At the r2SCAN-L level, Mg1 Y1 Zn1 (P-62m, hexagonal) shows a volume of 23.5 Å3/atom.
At the DFT (PBEsol) level, anti-CdI2-type tungsten semicarbide shows a volume of 12.3 Å3/atom.
According to DFT (LDA), I1 Mg1 S1 Sb1 Se1 (C2/m, monoclinic) has a volume of 24.7 Å3/atom.
According to hybrid DFT (HSE06), NiAs-type chromium(II) telluride has a volume of 23.7 Å3/atom. Measurements on it find a volume of 21.31 Å³/atom (diffraction).
According to DFT (LDA), Pb3 Se1 Sn1 Te3 (R3m, rhombohedral) has a volume of 30.4 Å3/atom.
According to HSE06+D3, TiAs2S6 (R3) (+0.75% biaxial strain in the (0001) plane) has a volume of 24.8 Å3/atom.
According to DFT (PBEsol), MoRu3 (P63/mmc) has a volume of 13.8 Å3/atom.
According to vdW-DF3-opt2, CuS2Cl (C2221) has a volume of 22.0 Å3/atom.